When GeSe2 in I-42d, #122 is calculated with TASK, the computed maximum bandgap in the neighbourhood of the Fermi energy is 2.520 eV and the computed energy of the lowest unoccupied state relative to the highest occupied state is 2.520 eV. When GeSe2 (amorphous) is measured, the optical gap is 2.25 eV.

We ran GW (G0W0 from r2SCAN) on Ge2Si in Pmm2, #25 and found that its computed maximum bandgap in the neighbourhood of the Fermi energy is 0.600 eV and its computed energy of the lowest unoccupied state relative to the highest occupied state is 0.600 eV.

We ran r2SCAN on BaAg2SiSTe3 in Cm, #8 and found that its computed maximum bandgap in the neighbourhood of the Fermi energy is 1.020 eV and its computed energy of the lowest unoccupied state relative to the highest occupied state is 1.020 eV.

We ran HSE06 on CdZn7S6Se2 in P1 and found that its computed maximum bandgap in the neighbourhood of the Fermi energy is 2.752 eV and its computed energy of the lowest unoccupied state relative to the highest occupied state is 2.752 eV.

We ran HSE06 on the Pt_Zr defect in ZrSe3 in P2_1/m, #11 (dopant: Pt, 12.5%) and found that its computed maximum bandgap in the neighbourhood of the Fermi energy is 0.908 eV and its computed energy of the lowest unoccupied state relative to the highest occupied state is 0.908 eV. In experiments on undoped ZrSe3 (ZrSe3 type, P21/m), the optical gap is 1.25 eV.

We ran DD-r2SCANH on Al5PSb4 in R3m and found that its computed maximum bandgap in the neighbourhood of the Fermi energy is 1.142 eV and its computed energy of the lowest unoccupied state relative to the highest occupied state is 1.142 eV.

When the neutral Cs_i defect in CsKMg2Sb2 in P4mm, #99 (supercell size: 24 atoms) is calculated with HSE06, the computed maximum bandgap in the neighbourhood of the Fermi energy is 1.408 eV and the computed energy of the lowest unoccupied state relative to the highest occupied state is 0.000 eV.

When the Mo_Mg defect in chalcopyrite MgSiP2 (dopant: Mo, 25%) is calculated with vdW-DF3-opt2, the computed maximum bandgap in the neighbourhood of the Fermi energy is 0.442 eV and the computed energy of the lowest unoccupied state relative to the highest occupied state is 0.000 eV. Experimentally, undoped MgSiP2 (chalcopyrite, I-42d) has a band gap of 2.34 eV (UV-vis-NIR transmittance).

When the Zn_Mo defect in MoO3-II in P2_1/m, #11 (dopant: Zn, 12.5%) is calculated with r2SCAN+rVV10, the computed maximum bandgap in the neighbourhood of the Fermi energy is 0.973 eV and the computed energy of the lowest unoccupied state relative to the highest occupied state is 0.500 eV. Experiment gives undoped MoO3 (orthorhombic, Pnma) a band gap of 3.03 eV (powder, UV-vis diffuse reflectance).

When Sc substituting for Ca in CaTeO4 in P2/c (1 in 8) is calculated with r2SCAN, the computed maximum bandgap in the neighbourhood of the Fermi energy is 2.454 eV and the computed energy of the lowest unoccupied state relative to the highest occupied state is 0.000 eV.

When the neutral Sb_As defect (site 3 of 4) in GaAl5As4Sb2 in P3m1, #156 (supercell size: 48 atoms) is calculated with HSE06, the computed maximum bandgap in the neighbourhood of the Fermi energy is 0.626 eV and the computed energy of the lowest unoccupied state relative to the highest occupied state is 0.626 eV.

We ran LDA on Ga substituting for Cu in CuBC4N4 in P-43m (1 in 4) and found that its computed maximum bandgap in the neighbourhood of the Fermi energy is 2.515 eV and its computed energy of the lowest unoccupied state relative to the highest occupied state is 0.000 eV.